DFT results

[EAM (force field)] orthorhombic CoNiAl2 (space group Pmma), under biaxial strain of -1% in the (010) plane: volume = 11.3 Å³/atom
[CHGNet 0.3.0 (machine-learned potential)] rhombohedral OsBi6O12 (space group R-3): volume = 15.9 Å³/atom
[HSE06 hybrid DFT] Cd7BeS6Se2 (space group P3m1), +2% biaxial strain in the (11-20) plane: volume = 25.4 Å³/atom
[r2SCAN meta-GGA] cubic TaTi2 (space group Fd-3m): volume = 17.4 Å³/atom
[r2SCAN+D3(BJ)] triclinic C8H8OS2 (space group P-1): volume = 10.2 Å³/atom [experiment: volume 10.56 Å³/atom (123 K, diffraction)]
[DFT (PBEsol)] InAu2Sb (space group Pm): volume = 21.4 Å³/atom
[MACE-MPA-0 (machine-learned potential)] Ba2BO3Br (space group P321): volume = 26.5 Å³/atom
[HSE06+D3(BJ)] monoclinic C3H6N6O5 (space group P2_1/c): volume = 9.7 Å³/atom [experiment: volume 9.64 Å³/atom (173 K, diffraction)]
[HSE06 hybrid DFT] monoclinic Li2Ga2SiS6 (space group Cc): volume = 20.8 Å³/atom
[CHGNet 0.3.0+D3(BJ) (machine-learned potential)] rhombohedral Sc5CuSe6S2 (space group R3m), under biaxial strain of -0.5% in the (0001) plane: volume = 22.5 Å³/atom
[r2SCAN+D3(BJ)] NbWMoSe6 (space group Cm): volume = 20.8 Å³/atom
[DFT (PBEsol)] triclinic cupric tungstate, at p = 6 GPa: volume = 10.3 Å³/atom [experiment: CuWO4 (P-1) at ambient pressure: volume 11.02 Å³/atom (diffraction)]
[DFT-LDA] tetragonal MnFe2MgN (space group P4/mmm), under biaxial strain of +1% in the (001) plane (remark: doubtful): volume = 10.4 Å³/atom
[rigid-ion Morse (force field)] CaZrSiGeO7 (space group P1): volume = 13.1 Å³/atom
[DFT-LDA] PbSiC2 (space group Pmm2): volume = 14.8 Å³/atom
[r2SCAN meta-GGA] triclinic Cu4Ag2Al9 (space group P-1): volume = 14.7 Å³/atom
[MACE-MPA-0 (machine-learned potential)] hexagonal lithium iodate, -1% [0001] uniaxial strain: volume = 13.8 Å³/atom [experiment: unstrained LiIO3 (P63): volume 13.44 Å³/atom (diffraction)]
[PBE+U] trigonal SrAgFeF6 (space group P-31c): volume = 16.4 Å³/atom
[rev-vdW-DF2] trigonal MgGa2SnO6 (space group P-3m1): volume = 11.9 Å³/atom
[PET-OMAD-S (machine-learned potential)] Pd5Pt4 (space group C2/m): volume = 14.7 Å³/atom
[PET-OMat-S (machine-learned potential)] V4Mo3Ni (space group P4/mmm): volume = 14.0 Å³/atom
[mBEEF] KLiAgAs (space group R3m): volume = 25.3 Å³/atom
[vdW-DF2] trigonal GeSnS2Te2 (space group P-3m1): volume = 29.5 Å³/atom
[MS-PBEl] tetragonal CdMg3Se4 (space group I-42m): volume = 27.5 Å³/atom
[DFT (PBEsol)] monoclinic SnHg5Se5Te (space group P2/m), at p = 3 GPa: volume = 23.1 Å³/atom
[PET-MAD-S 1.6 (machine-learned potential)] orthorhombic Pd4Ag5 (space group Immm): volume = 16.2 Å³/atom
[DFT (PBEsol)] LaCdPO (space group R-3m): volume = 19.7 Å³/atom
[r2SCAN meta-GGA] PdHgIn4 (space group R-3m): volume = 24.3 Å³/atom
[PET-MAD-S 1.6+D3(BJ) (machine-learned potential)] monoclinic C3H5N3O4 (space group Cc), at p = 6 GPa: volume = 7.5 Å³/atom [experiment: C3H5N3O4 (Cc) at ambient pressure: volume 9.47 Å³/atom (173 K, diffraction)]
[DFT (PBEsol)] Cd6Ag2Ga (space group P-3m1): volume = 19.4 Å³/atom
[HSE06 hybrid DFT] tetragonal Nb2GeAs3 (space group P-4m2): volume = 17.1 Å³/atom
[r2SCAN meta-GGA] tetragonal Ta4VMn5 (space group P4/mmm), under biaxial strain of +2% in the (001) plane: volume = 14.1 Å³/atom